Computed values

When K₂NaIrH₆ (Fm3̄m, #225) is calculated with PET-MAD-S 1.6 (machine-learned potential), the K0 is 32 GPa. When Hf3ScP4 (P3m1) is calculated with DFT (r2SCAN), the min. optical phonon freq. at Γ (imag. as negative) is 82.38 1/cm. We ran WC on ZrPt₂Ni (P4/mmm, #123) and found that its near-Fermi-level density of states (DOS, window half-width ≈ 0.4 eV) is 0.399 states/eV per atom. We ran AM05 on Cu₂AgVTe₄ (P4̄2m, #111) and found that its mean atomic volume is 27.5 Å3/atom. We ran DFT (PBEsol) on Ta3NbRu6 (Amm2) and found that its formation energy is -0.18 eV per atom. When PbMoF₆ (R3̄, #148) is calculated with DFT (r2SCAN) (remark: doubtful: it relaxed to a cell whose proportions differ from the given one's by over 8%; without LO-TO splitting), the highest-frequency Γ mode without LO–TO splitting is 601 1/cm. When chalcostibite CuSbS₂ (+3% [100] uniaxial strain) is calculated with PET-MAD-S 1.6 (machine-learned potential), the strain energy per atom is 5.284 meV/atom and the axial stress under uniaxial loading (tensile positive) is 2.663 GPa. When La₃PdAl₃Si₂ (P6̄2m, #189) is calculated with hybrid DFT (HSE06), the mean atomic volume is 22.1 Å3/atom. We ran DFT (PBEsol) on AgSbO₂ (Pnma, #62) and found that its formation energy is -0.81 eV per atom. We ran hybrid DFT (HSE06) on KNO₃ (Pmmn, #59) and found that its mean atomic volume is 14.5 Å3/atom. In the lab, KNO3 (R3m) shows a volume of 15.53 Å³/atom (298 K, diffraction). We ran r2SCAN-L on In2AlNSb2 (P3m1) and found that its near-Fermi-level density of states (DOS, window half-width ≈ 0.2 eV) is 0.180 states/eV per atom. We ran DFT (r2SCAN) on Ti2AuZn (I4/mmm) (on the lattice of Ti2PdZn) and found that its near-Fermi-level density of states (DOS, window half-width ≈ 0.2 eV) is 1.016 states/eV per atom, its Fermi velocity averaged over the Fermi surface is 4.132 10⁵ m/s, its polarization-averaged intraband plasma energy is 5.825 eV, its ab-plane unscreened plasma frequency is 6.306 eV, its unscreened plasma frequency along c is 4.720 eV and its directionally averaged resistivity–mean free path product is 6.936 10⁻¹⁶ Ω m².